Hg4SSe2Te (Amm2) by r²SCAN => volume 30.1 Å³/atom
PtCoO2 (R-3m), +2.4% biaxial strain in the (0001) plane by GGA-PBEsol => volume 10.5 Å³/atom
TaNbW2Mo8 (P-1) by BEEF-vdW => volume 16.3 Å³/atom
Ti3ZnN2 (P6_3/mmc) by PET-MAD-S 1.6 (machine-learned potential) => volume 11.7 Å³/atom
ScZrNi2 (Fm-3m) by r²SCAN => volume 16.0 Å³/atom
In2Al2P3As (Fmm2) by GFN1-xTB (tight binding) => volume 23.7 Å³/atom
In2GeO (I-42d) by GGA-PBEsol => volume 21.6 Å³/atom
K2MgSnS4 (I-42m) by TM => volume 24.1 Å³/atom
TiSe (P4/mmm) by GGA-PBEsol => volume 15.7 Å³/atom [experiment: TiSe (P63/mmc): volume 17.06 Å³/atom (diffraction)]
HfGe2 (Cmcm), -4.5% biaxial strain in the (010) plane by MACE-MPA-0 (machine-learned potential) => volume 17.0 Å³/atom [experiment: unstrained HfGe2 (Cmcm): volume 18.03 Å³/atom (diffraction)]
HgTe (Pnma) by HSE06+D3(BJ) => volume 31.1 Å³/atom [experiment: HgTe (F-43m): volume 33.85 Å³/atom (diffraction)]
SrYAlGa3 (R3m) by LDA => volume 19.7 Å³/atom